Simulation summary

PBE predicts that hexagonal molybdenum monophosphide (biaxially strained by +2% in the (0001) plane) has an out-of-plane strain normal to (0001) of -1.188 %.
PET-OMAD-S (machine-learned potential) predicts that PdPtSbPb (space group P3m1) has an elastic stiffness coefficient c44 of 38.77 GPa, a VRH Poisson's ratio of 0.375, a longitudinal wave velocity of the polycrystalline aggregate of 3.470 km s⁻¹, a polycrystalline shear wave velocity of 1.554 km s⁻¹ and a Debye temperature from elastic wave velocities of 189.2 K.
PBE+D3(BJ) predicts that W2S3Se (space group P3m1) has a theoretical minimum direct band gap of 1.440 eV.
revPBE gives ScAlO3 (scandium orthoaluminate) (space group R32, rhombohedral) (under an applied pressure of 8 GPa) a theoretical minimum direct band gap of 4.493 eV.
LDA gives WHfN2 (space group P-6m2, hexagonal) a DOS near EF (about ±0.2 eV) of 0.410 states/eV per atom and a mean Fermi velocity ⟨vF⟩ of 6.075 10⁵ m/s.
PET-OMAD-S+D3(BJ) (machine-learned potential) gives MoW3S6Te2 (space group Pm, monoclinic) an enthalpy of formation of -0.78 eV per atom.
PBEsol predicts that PbGeC2 (space group P-4m2, tetragonal) has a compression modulus of 139 GPa.
PBE predicts that CrB-type calcium monosilicide has a volume of 23.8 A^3/atom. When it is measured, the volume is 24.22 Å³/atom (diffraction).